First-principles data

compound & symmetry & system & functional & remark & result & expt. \\
\hline
GeSb2Te4 & - & two-dimensional (2D) nanosheet, -2% uniaxial strain along a shortest lattice vector & GGA-PBEsol & - & mean distance to the nearest neighbour 2.932 Å; height between the outermost atoms 10.99 Å; shortest distance from Ge to its first shell of neighbours 2.775 Å; longest distance from Ge to its first shell of neighbours 2.801 Å; transverse strain in the plane 0.473 % & - \\
NbCr2InB4 & Pmmm & on the lattice of VCr2InB4 & r²SCAN & - & mean distance to the nearest neighbour 1.994 Å; mean distance from the Nb site to its 12 nearest neighbours 2.340 Å & - \\
CuZnHgBSe4 & I-4 & +0.5% uniaxial strain along [100] & mBEEF & - & computed smallest direct gap 0.598 eV & - \\
FeInF6 & R-3m & - & SevenNet-l3i5 (machine-learned potential) & not the ground state; without LO-TO splitting & highest zone-center phonon frequency 587 cm-1 & - \\
rhombohedral LaCrO3 & - & - & LDA & doubtful: it includes the strain energy of another functional's geometry & formation energy -3.08 eV/atom & LaCrO3 (Pnma): formation enthalpy = -1536 kJ/mol (298.15 K, from solid-state cell emf measured at 875-1175 K) \\
ScHfSn & P4/nmm & - & PET-MAD-S 1.6 (machine-learned potential) & - & elastic constant C44 47.14 GPa; Poisson's ratio (Hill average) 0.247; longitudinal speed of sound in a polycrystal 4.167 km/s; transverse speed of sound in a polycrystal 2.415 km/s; elastic Debye temperature 278.8 K & - \\
YAg5 & C2/m & - & SevenNet-0 (machine-learned potential) & - & lowest optical phonon at the zone centre (negative if imaginary) 60.18 cm⁻¹ & - \\
Pb2BO3Br & P321 & - & LAK & - & hole mass (harmonic mean over directions) 1.127 m_e & - \\
rock salt NaCl & - & +2.25% biaxial strain in the (110) plane & GGA-PBEsol & - & volume 22.7 Å³/atom & unstrained NaCl (Fm-3m): volume = 22.43 Å³/atom (diffraction) \\
WRu4NiAl2 & R-3m & +2.4% biaxial strain in the (10-10) plane & HSEsol & - & density of states within about 0.2 eV of the Fermi level 0.474 states/eV per atom & - \\
VTaMnGe & F-43m & on the lattice of VCrMnGe & SCAN & doubtful: the cells may be in different spin or electronic states, so their differences needn't come from the stated change & density of states within about 0.2 eV of the Fermi level 0.749 states/eV per atom; mean Fermi velocity 2.471 10⁵ m/s & - \\
Au4Ga3Sb3 & P3m1 & - & HISS & - & computed band gap 0.00 eV & - \\
Cu5Sn & Cmmm & at 16 GPa & GGA-PBEsol & - & density of states within about 0.2 eV of the Fermi level 0.268 states/eV per atom & - \\
Ti4Mn & I4/m & - & r2SCAN+rVV10 & - & density of states within about 0.2 eV of the Fermi level 1.103 states/eV per atom & - \\
YCoGe & P63/mmc & on the lattice of UCoGe & GGA-PBEsol & - & density of states within about 0.2 eV of the Fermi level 0.622 states/eV per atom; largest spin moment on one atom 0.000 μB & - \\
arsenopyrite-type IrN2 & - & -2.25% biaxial strain in the (100) plane, other dimensions held & HSE & doubtful & hole mass (harmonic mean over directions) 0.405 m_e & - \\